Task: estimate the r2SCAN result for ordered Nb3Mo1.5W0.5 [Amm2, orthorhombic].
Answer: volume 17 Å³/atom

Q: What does HSE06 give for Be1 Cd2 Te4 Zn1 [R3m, rhombohedral]?
A: The volume is 30 Å³/atom.

Q: What does r2SCAN give for Hf1 Pd1 Zn4 [P6/mmm, hexagonal]?
A: The lattice constant a is 4.278 Å, the lattice constant c is 5.742 Å, the density is 9.969 g/cm³ and the mean distance to the nearest neighbour is 2.595 Å.

Q: What does r2SCAN give for Cu1 Hf1 In1 Rh1 [F-43m, cubic]?
A: The formation energy is -0.5 eV/atom.

Task: estimate the r2SCAN result for Co1 V1 [P2/m, monoclinic].
Answer: volume 11 Å³/atom

Q: What does PBEsol+U give for chalcopyrite ZnSiN2?
A: The volume is 10 Å³/atom.

Q: What does PET-MAD-S 1.6 (machine-learned potential) give for Br4 K1 Pd1 Rb1 [Pmmm, orthorhombic] (at 1.5 GPa) (remark: without LO-TO splitting)?
A: The highest zone-center phonon is 251 cm-1.

Task: estimate the r2SCAN result for ordered Ta0.5Nb0.5V2 [F-43m, cubic].
Answer: lattice constant a 7.113 Å, density 8.815 g/cm³ and mean distance to the nearest neighbour 2.659 Å

Q: What does PBEsol give for Al3 As3 Ga2 Sb2 [Cm, monoclinic] ((001) biaxial strain, ε = -1%)?
A: The lowest optical phonon at the zone centre (negative if imaginary) is 49.08 cm⁻¹.

Task: estimate the PBEsol result for Al1 Si2 Zr2 [C2/c, monoclinic].
Answer: bulk modulus 141 GPa

Task: estimate the r2SCAN result for ordered Mo0.5W0.5S3 [P4/n, tetragonal] (remark: doubtful: it relaxed to a cell whose proportions differ from the given one's by over 8%).
Answer: electron effective mass 0.90 m_e

Task: estimate the r2SCAN result for Cr1 Ta5 [C2/m, monoclinic].
Answer: density of states within about 0.2 eV of the Fermi level 1.139 states/eV per atom

Q: What does LDA give for AgMnCdAlO4 [I-4]?
A: The formation energy is -1.7 eV/atom.

Task: estimate the PET-OMAD-S (machine-learned potential) result for ordered BaS0.5Se0.5 [R-3m, rhombohedral].
Answer: volume 34 Å³/atom

Task: estimate the PBEsol result for Ag1 Cd1 In1 S3 [Cm, monoclinic] (remark: without LO-TO splitting).
Answer: highest zone-center phonon 329 cm-1

Q: What does r2SCAN give for alpha-SnS (under uniaxial strain of +2% in the [001] direction) (remark: without LO-TO splitting)?
A: The highest zone-center phonon is 297 cm-1.

Task: estimate the r2SCAN+D3(BJ)-ATM result for Cu1 K1 O1 [Cmcm, orthorhombic] (remark: without LO-TO splitting).
Answer: highest zone-center phonon 633 cm-1

Q: What does N12-SX give for Au1 Ca1 Sb1 Sr1 [F-43m, cubic]?
A: The calculated band gap is 0.6 eV.

Task: estimate the GLLB-SC result for CdZnSe2 [R3m] (-1% biaxial strain in the (0001) plane).
Answer: calculated smallest direct gap 1.483 eV
When unstrained CdZnSe2 (alloy, F-43m) is measured, the band gap is 2.1 eV (experimental value quoted from Adachi's 2009 compilation).

Task: estimate the PBEsol result for Hf1 Si1 Ti1 [P-62m, hexagonal].
Answer: elastic constant C33 208.8 GPa, elastic constant C44 116.9 GPa, Poisson's ratio (Hill average) 0.244, longitudinal speed of sound in a polycrystal 5.759 km/s, transverse speed of sound in a polycrystal 3.352 km/s and elastic Debye temperature 432.6 K

Task: estimate the PBEsol result for Ag1 As2 Cu1 Ga4 Te4 [C222, orthorhombic].
Answer: transverse speed of sound in a polycrystal 2.061 km/s and elastic Debye temperature 230.6 K

Q: What does r2SCAN give for rhombohedral LaFeO3?
A: The magnetic moment is 1.0 μB/atom.
In the lab, LaFeO3 (orthorhombic perovskite, Pnma) shows a saturation moment per atom of 0.0088 μB (single crystal, in a saturating field, weak ferromagnetic moment of canted antiferromagnet).

Q: What does HSE06 give for Ga5 In1 Sb6 [R3, rhombohedral] ((0001)-plane biaxial strain: +2%, cell clamped out of plane)?
A: The calculated smallest direct gap is 0.286 eV, the energy relative to the unstrained cell is 9.152 meV/atom and the mean in-plane stress, positive in tension is 2.752 GPa.

Q: What does EAM (force field) give for L11 AuCu (remark: doubtful: it relaxed to a cell whose proportions differ from the given one's by over 8%)?
A: The volume is 14 Å³/atom.
When AuCu (P4/mmm) is measured, the volume is 14.39 Å³/atom (diffraction).